Simulation summary

trigonal HgGeSb2Te5 (#156), neutral Sb vacancy (VSb) (site 1 of 2), 36 atoms/cell | optB88-vdW | computed largest gap near E_F 0.279 eV | computed electronic gap between occupied and empty levels 0.000 eV
NaLiHg (P-6m2), In substituting for Li, 1 in 12 | PBE | DOS within ~0.4 eV of E_F 0.449 states/eV per atom
monoclinic scandium sesquioxide(100) surface (#12), slab thickness = 11.3 Å | r²SCAN | E_surf 1.15 J/m²
orthorhombic KAuS(100) surface (#63), slab thickness = 9.4 Å | WC | E_surf 0.28 J/m²
monoclinic Hf2SnS6 (#12), nanosheet, number of layers: 2 | PBEsol | ionization energy 6.56 eV
Te2Se (P1), Sb substituting for Te, 1 in 18 | PBE | lattice parameter along the a axis 4.494 Å | lattice parameter b 4.386 Å | unit-cell edge length c 5.680 Å | avg. dopant–NN distance (2 neighbors) 2.789 Å | relative change in mean atomic volume -1.786 %
TaInS2 (P-6m2), (11-20) surface, 10.0 Å film | PBEsol | WF 4.19 eV
SnSi3C4 (P3m1), Sb substituting for Si (site 2 of 3), 1 in 12 | PBEsol | computed largest gap near E_F 0.895 eV | computed electronic gap between occupied and empty levels 0.000 eV
orthorhombic PdSeS(100) surface (#19), slab thickness = 8.4 Å | HSE06 (remark: doubtful: the step to a band edge, which was taken from another method's bands, may not hold here) | computed smallest direct gap 0.184 eV; vs observed: bulk PdSeS (alloy, Pbca): band gap 0.65 eV
monoclinic TiMoN (#15), substitutional O impurity at the N site (ON), substitution level 1/10 | r²SCAN | DOS within ~0.4 eV of E_F 0.529 states/eV per atom
4H-ZnS (P63mc), Au substituting for Zn (site 1 of 2), 1 in 16 | PBEsol | computed largest gap near E_F 1.375 eV | computed electronic gap between occupied and empty levels 0.000 eV; vs observed: undoped ZnS (4H, P63mc): band gap 3.85 eV
orthorhombic caesium lead bromide(010) surface (#62), slab thickness = 9.1 Å | SevenNet-0+D3(BJ) (machine-learned potential) | E_surf 0.25 J/m²
In2AlGaO6 (R3) | r²SCAN | average electron effective mass 0.26 m_e
rhombohedral Sc2SeTe2 (#166) | PBE+D3(BJ) | atomic volume 25.9 Å^3/atom
hafnium(IV) oxide, (100)-cut slab, thickness: approx. 10 Å | HSE06@PBE | computed E_g 6.05 eV
Suzuki-type Li6MgCl8 (Fm-3m), neutral Cl vacancy (5-fold site), 30-atom cell | r²SCAN | net spin magnetization integrated over the cell 1 μB | largest atomic spin magnetic moment 0.055 μB
tetragonal Na2PdH4 (#139) | r²SCAN | atomic volume 12.9 Å^3/atom
quartz (silicon(IV) oxide) (#152), (0001) surface plane, slab thickness = 9.2 Å | r²SCAN | ionization energy 8.76 eV; vs observed: SiO2 (amorphous): ionisation energy 9.4 eV
MgCd2ZnO4 (Amm2) | PBE | elastic Debye temperature θ_D 296.9 K
tetragonal ordered Ta0.5Nb0.5Se4 (#89) | PW91 | DOS within ~0.4 eV of E_F 0.273 states/eV per atom
monoclinic HfSSe (#12), nanosheet, 1 monolayer | r2SCAN+rVV10 | electron affinity 5.11 eV
monoclinic YSc4N5(100) surface (#12), slab thickness = 18.8 Å | HSE06 | ionization energy 4.28 eV
orthorhombic ordered Hf0.6Zr0.4N (#71) | revTPSS | DOS within ~0.4 eV of E_F 0.305 states/eV per atom
trigonal TiMoN2 (#156), substitutional vanadium impurity at the Mo site (site 2 of 2), substitution level 1/8 | LAK (remark: doubtful: it includes the strain energy of another functional's geometry) | substitutional energy -1.20 eV